Pb4(BO3)2(SO4) (P21/c) by optB88-vdW → mean atomic volume 14.8 A^3/atom; vs experiment: volume = 14.55 Å³/atom (294 K, diffraction)
hematite (iron(III) oxide) by PBE+D3 → enthalpy of formation -1.30 eV per atom; vs experiment: formation enthalpy = -824.2 kJ/mol
monoclinic chromium(III) chloride by r²SCAN-L → spin moment per Cr atom 2.65 μ_B; vs experiment: CrCl3 (vacancy-ordered CdCl2 type): ordered moment = 3 μB (for Cr)
Y5Sn3 (#193) by rev-vdW-DF2 → enthalpy of formation -0.82 eV per atom; vs experiment: formation enthalpy = -582.4 kJ/mol (calorimetry)
rock-salt RbBr (Fm-3m) by vdW-DF3-opt2 → compression modulus 15 GPa; vs experiment: bulk modulus = 13 GPa (polycrystal, 298 K)
Heusler Co2MnGe by r²SCAN → enthalpy of formation -0.27 eV per atom; vs experiment: formation enthalpy = -127 kJ/mol (give or take 0.031, at 298 K, by direct synthesis calorimetry)
PtPb (P63/mmc) by HSE06, corrected for spin-orbit coupling → enthalpy of formation -0.27 eV per atom; vs experiment: formation enthalpy = -69 kJ/mol (give or take 0.034, by direct synthesis calorimetry)
Tl3CuNb2Se12 (#14) by HSE (remark: it relaxed far from the starting structure) → computed smallest direct gap 1.80 eV
sinoite (disilicon dinitride oxide) by PBE0 → C33 338 GPa, C44 144 GPa, C66 79.9 GPa
KCN (Pmmn) by revPBE → G_iso 4.33 GPa, isotropic modulus of elasticity E 11.6 GPa, isotropic Poisson's ratio 0.338
BaNd2CuO5 (#127) by PBE+D3 → enthalpy of formation -2.64 eV per atom
α-lanthanum by vdW-DF-cx → spin moment per La atom 0.00 μ_B
Ba3P3O10Cl (Pca21) by r²SCAN+rVV10 → crystal cohesive energy 5.77 eV per atom
löllingite-type ruthenium diarsenide, using the r²SCAN-relaxed structure by PBEsol+DMFT at 600 K with a fixed double counting, paramagnetic → computed band gap 0.50 eV; vs experiment: band gap = 0.8 eV
Ba4Ru3O10 (#64) by r²SCAN+D3 → enthalpy of formation -2.20 eV per atom
monoclinic TaNi3 by r²SCAN+D4 → magnetic moment 0.00 Bohr magnetons per atom
double perovskite barium gadolinium niobate (#87) by r²SCAN → crystal cohesive energy 6.50 eV per atom
elpasolite cesium sodium bismuth chloride by r²SCAN+rVV10 → length of lattice vector a 10.767 Å; vs experiment: a = 10.843 Å (298 K, diffraction)
α-nickel(II) sulfide by BLYP → spin moment per Ni atom 0.71 μ_B; vs experiment: ordered moment = 1.7 μB (nickel arsenide structure, for Ni, low-temperature antiferromagnetic phase)
manganese orthosilicate (#62) by vdW-DF2 → longitudinal elastic wave velocity 6.20 km/s, transverse acoustic velocity 2.82 km/s, T_Debye 401 K; vs experiment: longitudinal speed of sound = 6.988 km/s (olivine, single crystal, 298 K, Hill average of single-crystal constants, resonance), transverse speed of sound = 3.636 km/s (olivine, single crystal, 298 K, Hill average of single-crystal constants, resonance), Debye temperature = 535 K (300 K, from elastic constants, derived from measured elastic moduli at T)
Na2In2GeSe6 (#9), structure from r2SCAN with the rVV10 vdW correction by DD-RSH-CAM with spin-orbit coupling → computed smallest direct gap 2.98 eV; vs experiment: band gap = 2.47 eV (powder, UV-vis-NIR diffuse reflectance)
HfRh (Pm-3m) by HSEsol → mean atomic volume 16.9 A^3/atom; vs experiment: volume = 16.80 Å³/atom (diffraction)
bismuth copper oxyselenide (#129) by GGA-PBEsol → mean atomic volume 16.9 A^3/atom
Er2CdS4 (#227) by vdW-DF2 → length of lattice vector a 11.435 Å; vs experiment: a = 11.19 Å (spinel)